First-principles data

When a 2D sheet of ordered Bi2Te0.5Se2.5 is calculated with PBEsol, the formation energy per atom is -0.33 eV per atom.
When In2Ga2P3As [R3m] is calculated with SevenNet-0 (machine-learned potential), the formation energy per atom is -0.28 eV per atom.
When InGa7Se8 [P3m1] is calculated with LDA (remark: doubtful: it includes the strain energy of another functional's geometry), the formation energy per atom is -0.55 eV per atom.
We ran EAM (force field) on rhombohedral Fe2CoNi [R3m, rhombohedral] and found that its modulus of rigidity (Hill average) is 45.18 GPa, its polycrystalline Young's modulus (Hill) is 122.3 GPa, its elastic constant C11 is 250.1 GPa, its elastic constant C12 is 103.0 GPa, its elastic constant C13 is 69.93 GPa and its elastic constant C33 is 270.4 GPa.
When BaSrTi2O6 (alloy, Pm-3m) is measured, the band gap is 3.46 eV (film, optical absorption edge). We ran rVV10 on BaSrTi2O6 [Cm] (-1.5% uniaxial strain along [010], other dimensions held) and found that its calculated energy band gap is 1.95 eV.
When rhombohedral Sc6AlN7 [R-3m, rhombohedral] is calculated with PET-OMAD-S+D3(BJ) (machine-learned potential) (remark: without LO-TO splitting), the highest optical phonon frequency at Γ is 692 cm⁻¹.
When fct CoPt (nonmagnetic calculation) is calculated with r2SCAN, the density of electronic states g(E) within roughly 0.4 eV on either side of the Fermi level is 1.994 states/eV per atom.
We ran GFN1-xTB (tight binding) on monoclinic ordered Ge0.5Si2.5N4 [Pm, monoclinic] (-0.75% strain applied along the [001] axis) and found that its atomic volume is 11.5 Å³ per atom.
We ran PBE on monoclinic Li5NbO5 [C2/m, monoclinic] and found that its calculated lowest direct band-gap energy E_dir is 3.212 eV.
As measured, W0.75Mo0.25S2 (alloy, P63/mmc) has an optical gap of 1.9 eV (1 layer, reflectance contrast at room temperature). When orthorhombic ordered W0.75Mo0.25S2 [Imm2, orthorhombic] (shear strain of +0.75% between the [100] and [010] directions) is calculated with GFN1-xTB (tight binding), the calculated lowest direct band-gap energy E_dir is 1.784 eV.
In the lab, BiVO4 (C2/c) shows a bulk modulus of 150 GPa. We ran PBE on BiVO4 [Pbcn] and found that its B_0 is 75 GPa.
We ran vdW-DF-cx on Sr2PH [P3m1] and found that its lowest zone-center optical phonon frequency (negative if imaginary) is 100.2 cm⁻¹.
When CaZn5O6 [P-4m2] is calculated with PBE, the calculated lowest direct band-gap energy E_dir is 1.016 eV.
We ran SevenNet-l3i5 (machine-learned potential) on rhombohedral Sc3AlO6 [R32, rhombohedral] (remark: without LO-TO splitting) and found that its highest optical phonon frequency at Γ is 680 cm⁻¹.
In experiments on unstrained GeO2 (hexagonal, quartz type, P3121), the band gap is 6.6 eV. We ran PBE0@PBE on hexagonal germanium oxide (biaxial ε_∥ = -0.75%, (11-20) plane) and found that its calculated lowest direct band-gap energy E_dir is 5.911 eV.
As measured, CdS (P63mc) has a formation enthalpy of -162 kJ/mol (α (hexagonal), 298 K). When hexagonal cadmium(II) sulfide (B4-type starting model) is calculated with revPBE (remark: doubtful: it includes the strain energy of another functional's geometry), the formation energy per atom is -0.62 eV per atom.
When LaBr3 (P63/m) is measured, the optical gap is 5.4 eV (10 K, synchrotron luminescence excitation spectra). We ran vdW-DF2 on hexagonal LaBr3 [P63/m] and found that its calculated lowest direct band-gap energy E_dir is 2.580 eV.
We ran PBEsol on monoclinic SnReS2Se2 [P2/m, monoclinic] and found that its density of electronic states g(E) within roughly 0.2 eV on either side of the Fermi level is 0.578 states/eV per atom.
When tetragonal Cu6PtNi [P4/mmm, tetragonal] is calculated with PBE+rVV10L, the atomic volume is 12.2 Å³ per atom.
Experimentally, CaCl2 (Pnnm) has a volume of 28.09 Å³/atom (diffraction). We ran PBEsol on orthorhombic calcium dichloride [Pnnm, orthorhombic] and found that its atomic volume is 27.3 Å³ per atom.
When orthorhombic Ag6Cl5I [Cmmm, orthorhombic] is calculated with PET-OMat-S (machine-learned potential), the B_0 is 41 GPa.
When tetragonal TiNbN2 [P4/mmm, tetragonal] (shear strain of +4.5% between the [110] and [001] directions) is calculated with PBE, the density of electronic states g(E) within roughly 0.2 eV on either side of the Fermi level is 0.464 states/eV per atom and the mean magnitude of the group velocity on the Fermi surface is 7.573 10⁵ m/s.
We ran HSEsol on rhombohedral Co3GeSnS2 [R-3m, rhombohedral] and found that its magnetic moment per atom is 0.14 Bohr magnetons per atom.
When tetragonal Ta2Rh [I4/mcm, tetragonal] (in the Zr2Rh lattice) is calculated with revTPSS, the density of electronic states g(E) within roughly 0.2 eV on either side of the Fermi level is 1.023 states/eV per atom.